Pb3SeTe2 (space group I4/mmm) by LDA => calculated VBM–CBM gap 0.35 eV
InGa3Se3S (space group P3m1), biaxial ε_∥ = -1%, (0001) plane by vdW-DF-cx => hole effective mass (harmonic mean over directions) 0.224 m0, energy difference ΔE with respect to the unstrained lattice 1.669 meV per atom, direction-averaged in-plane stress σ_ip (positive for tension) -1.026 GPa
TaNb2C3 (space group C2/m), C2/m-type order, 50% pairs of dissimilar atoms by r2SCAN => mass per unit volume 9.965 g cm⁻³, average nearest-neighbor distance 2.234 angstrom, lattice parameter along the a axis 11.98 angstrom, lattice parameter b 3.107 angstrom, c-axis lattice parameter 7.588 angstrom, conventional-cell β 108.1 °
Sc2YN3 (space group P-3m1) by PET-MAD-S 1.6 (machine-learned potential) => c44 146.7 GPa
Ba2PbSn3O9 (space group P4/mmm) by MACE-MPA-0 (machine-learned potential) (remark: without LO-TO splitting) => highest Γ-point phonon frequency 668 1/cm
CdIn2Se4 (space group I-42m), biaxial ε_∥ = -1.2%, (001) plane by TPSS => calculated lowest direct band-gap energy E_dir 0.897 eV [experimental value: unstrained CdIn2Se4 (pseudocubic, P-42m): smallest direct gap 1.72 eV (300 K, optical)]
ZrNb2PdSi4 (space group Pm) by PBE => DOS near E_F (about ±0.2 eV) 0.446 states/eV per atom
MgLaScO4 (space group I4mm), at 4 GPa by PBEsol => calculated lowest direct band-gap energy E_dir 2.869 eV
InGa5P6 (space group Cm), +1.5% biaxial strain in the (001) plane by PBE => largest P–ligand distance in the first coordination shell 2.558 angstrom, perpendicular strain ε_⊥ along the (001) normal -1.206 %
PbPS3, 2D sheet, biaxial strain ε_∥ = +4% by LDA => calculated lowest direct band-gap energy E_dir 1.492 eV
MgHgZnTe3 (space group P3m1) by PET-OMAD-S (machine-learned potential) => atomic volume 31.9 Å³/atom
Li5MoNAs2 (space group P4/mmm) by WC => DOS near E_F (about ±0.2 eV) 0.423 states/eV per atom
8H-SiC, relaxed from P63mc polymorph 1 by GFN1-xTB (tight binding) => atomic volume 11.3 Å³/atom [experimental value: volume 10.34 Å³/atom (8-layer polytype, diffraction)]
FeNiTi2O6 (space group R3) by revPBE => calculated VBM–CBM gap 0.00 eV
Cs2Au2I3Cl3 (space group Fmm2) by PET-MAD-S 1.6+D3(BJ) (machine-learned potential) => ΔE_f -1.18 eV per atom
Cd2AsBr, 2D sheet by HSE06 (remark: doubtful) => electron affinity χ 4.34 eV